Calculated properties

hexagonal AgHgCO3F (space group No. 174) was studied in r2SCAN, where its ΔH_f equals -1.00 eV atom⁻¹.
hexagonal AlYSi (space group No. 187) was studied in PBEsol, quasi-harmonic to first order, where its (1/a)(da/dT) at 300 K from PBEsol equals 7.3 ppm/°C, its PBEsol linear thermal expansion coefficient along the b axis at 300 K equals 7.3 ppm/°C and its α_c (300 K, PBEsol) equals 19.3 ppm/°C.
Within G0W0 with spin-orbit coupling, tetragonal NbLiK2O4 (space group No. 82) is found to have a theoretical band gap of 7.05 eV.
Within r2SCAN+rVV10, cubic OsCaCs2H6 (space group No. 225) is found to have a net spin moment of 0.00 μ_B/atom.
Within r2SCAN+rVV10, orthorhombic Pd2Te2I (space group No. 65) is found to have a ΔH_f of -0.22 eV atom⁻¹.
Within the Bethe-Salpeter equation (on r2SCAN's bands), monoclinic dimercury sulfate (space group No. 13) is found to have a total oscillator strength density of the lowest-lying bright exciton of 2.39 per nm³, a ΔE_ST of 471.3 meV, an oscillator strength of the first bright exciton along its strongest polarization direction of 7.2 per nm³, a S_1 exciton binding energy (BSE) of 0.511 eV and a splitting between the lowest singlet and the lowest bright exciton of 169 meV.
Within r2SCAN, SrTl2Pb (space group P4/mmm) is found to have a solar absorptivity of a planar surface of 19 %, a −Re(ε)/Im(ε) at a wavelength of 532 nm of 1.75, an optical reflectivity at a wavelength of 532 nm of 79 %, a visible light transmittance of a film 10 nm thick of 28 % and a polarization-dependent reflectance difference (532 nm) of 2 points.
corundum-type dicobalt trioxide was studied in r2SCAN, where its V/N equals 8.4 Å³/atom.
tetragonal ZnTa2 (space group No. 139) (spin polarisation off) was studied in r2SCAN, where its V/N equals 16.6 Å³/atom.
Within r2SCAN, monoclinic Li5Na3Si2O8 (space group No. 9) is found to have an optical permittivity ε_opt of 2.46, a frequency of the lowest-lying optical mode of 73 cm^-1, an ω_max(Γ) with LO–TO splitting of 1000 cm^-1 and a Pekar factor 1/ε_∞ − 1/ε_0 of 0.284.
Within r2SCAN, orthorhombic BeWPaB (space group No. 19) (species: O2) is found to have an energy released on O2 uptake of 11.50 eV per molecule and a first-step O2 uptake by mass of 3.7 %.
tetragonal lithium calcium germanate (space group No. 121) was studied in r2SCAN+rVV10, where its calculated density equals 3.71 g cm⁻³, its energy relative to competing phases equals -23 meV atom⁻¹ and its cohesive energy (E_coh) equals 5.11 eV atom⁻¹.
tetragonal Yb4As2O (space group No. 139) was studied in r2SCAN, where its V/N equals 21.9 Å³/atom.
tetragonal CsHBr2 (space group No. 123) was studied in r2SCAN, where its V/N equals 38.2 Å³/atom.
BiInSe3 (space group R3m) was studied in HSE06+D3, where its net spin moment equals 0.00 μ_B/atom.
monoclinic KNa2Nb2O14P3 (space group No. 15) was studied in at 0 K, the Pockels tensor, where its largest linear electro-optic coefficient at constant strain equals 0.00 pm/V, its max. n³r^S/ε (ε parallel to the field) equals 0.00 pm/V and its n³r^S in the optimum orientation equals 0.0 pm/V.
Within r2SCAN, CaRh2P2 (space group I4/mmm) is found to have an unscreened plasma frequency ω_p from the r²SCAN functional of 2.95 eV, a r2SCAN resistivity of a square wire of width 8 nm at 300 K of 54.0 uOhm cm, a ρ_ph(77 K) from Ziman's formula with r2SCAN of 6.82 uOhm cm, a phonon-limited temperature coefficient of resistivity α (r2SCAN, 300 K) of 0.40 % per K, an electron transport lifetime τ_tr at 300 K (Drude model, r2SCAN) of 8.9 fs and an electrical resistivity anisotropy ratio (max/min) of 2.74.
hexagonal PbLu4C2Sb (space group No. 187) was studied in r2SCAN+rVV10, where its V/N equals 20.3 Å³/atom.
CaSnSiS4 (space group P21) was studied in r2SCAN+rVV10, where its net spin moment equals 0.00 μ_B/atom.
orthorhombic CdSrGeSe4 (space group No. 40) was studied in at 0 K, r2SCAN+rVV10, where its largest linear electro-optic coefficient at constant strain equals 3.31 pm/V, its n³r^S in the optimum orientation equals 47.0 pm/V and its max. n³r^S/ε (ε parallel to the field) equals 5.11 pm/V.
tetragonal NbK2SbO6 (space group No. 139) was studied in r2SCAN, where its theoretical smallest direct gap equals 2.73 eV.
Within r2SCAN, tetragonal sodium calcium orthosilicate (space group No. 82) is found to have an ε(0) of 6.2.
As measured, CsAuI4O12 (C2) has a band gap of 2.6 eV. Within r2SCAN, triclinic CsAuI4O12 (space group No. 1) is found to have a theoretical band gap of 2.51 eV.
Within DD-RSH-CAM with spin-orbit coupling, rhombohedral RbI2Cl (space group No. 160) is found to have a theoretical lowest direct band-to-band transition energy minus band gap in DD-RSH-CAM of 0.40 eV.
orthorhombic NiCs2P2 (space group No. 63) was studied in HSE06, where its theoretical band gap equals 1.59 eV.
Within r2SCAN, GaTiO3I (space group R-3) is found to have a V/N of 21.4 Å³/atom.
Experiment gives AlO(OH) (Pmn21) a density of 3.533 g/cm³ (δ). Within r2SCAN+D4, AlO(OH) (space group Pmn21) is found to have a calculated density of 3.56 g cm⁻³ and an energy relative to competing phases of 24 meV atom⁻¹.
Within HSE06, tetragonal Pt4SeS3 (space group No. 115) is found to have a theoretical smallest direct gap of 1.57 eV.
Within r2SCAN, monoclinic PbBF5 (space group No. 8) is found to have a net spin moment of 0.00 μ_B/atom.
Measurements on K3Sb (P63/mmc) find a volume of 42.02 Å³/atom (diffraction). Within optB86b-vdW, K3Sb (space group P63/mmc) is found to have a V/N of 41.8 Å³/atom.
Experimentally, SnSO4 (Pnma) has a density of 4.15 g/cm³. orthorhombic tin(II) sulfate (space group No. 62) was studied in HSE06, where its theoretical smallest direct gap equals 5.60 eV, its theoretical band gap including spin-orbit coupling equals 5.56 eV, its calculated density equals 3.63 g cm⁻³ and its energy relative to competing phases equals 10 meV atom⁻¹.
hexagonal Pt5Sr (space group No. 191) was studied in r2SCAN, where its theoretical band gap equals 0.00 eV.